{"compound": "monoclinic Ni5Ir3Ge2Si6", "space_group": "Pm, no. 6", "method": "PBE", "mean density of states in a window of roughly ±0.4 eV centred on E_F [states/eV per atom]": 0.304}
{"compound": "cubic GaP", "method": "PBE+D3(BJ)", "calculated E_gap [eV]": 1.65, "experiment": "band gap = 2.26 eV (approximate)"}
{"compound": "orthorhombic GaMg2AgSe4", "space_group": "Pmn2_1, no. 31", "system": "biaxial ε_∥ = +3.6%, (010) plane", "method": "optB86b-vdW", "calculated minimum direct band gap [eV]": 1.194}
{"compound": "rhombohedral PtNi", "space_group": "R-3m, no. 166", "system": "in the IrPt lattice", "method": "LDA", "mean density of states in a window of roughly ±0.2 eV centred on E_F [states/eV per atom]": 1.766, "average band velocity magnitude at E_F [10⁵ m/s]": 2.917, "DOS spin polarization near E_F [%]": -68.24, "maximum spin magnetic moment on a single atom [Bohr magnetons]": 0.770, "experiment": "unstrained Ni0.5Pt0.5 (alloy, Fm-3m): ordered moment = 0.28 μB (for Ni, magnetic diffuse neutron scattering)"}
{"compound": "ZrSi3C2Ge2", "space_group": "R3m", "system": "at 10 GPa", "method": "GFN1-xTB (tight binding)", "mean density of states in a window of roughly ±0.2 eV centred on E_F [states/eV per atom]": 0.524}
{"compound": "cubic PdPtSi", "space_group": "F-43m, no. 216", "method": "PET-OMat-S (machine-learned potential)", "minimum optical phonon frequency ω_min at the Γ point (imaginary modes negative) [cm-1]": 169.5}
{"compound": "NiCoIrAl3", "space_group": "P4mm", "method": "PBE", "net magnetization [μB/atom]": 0.10}
{"compound": "hexagonal-diamond Ge", "system": "ε_[11-20] = -1.5%, uniaxial", "method": "r2SCAN", "minimum optical phonon frequency ω_min at the Γ point (imaginary modes negative) [cm-1]": 55.43}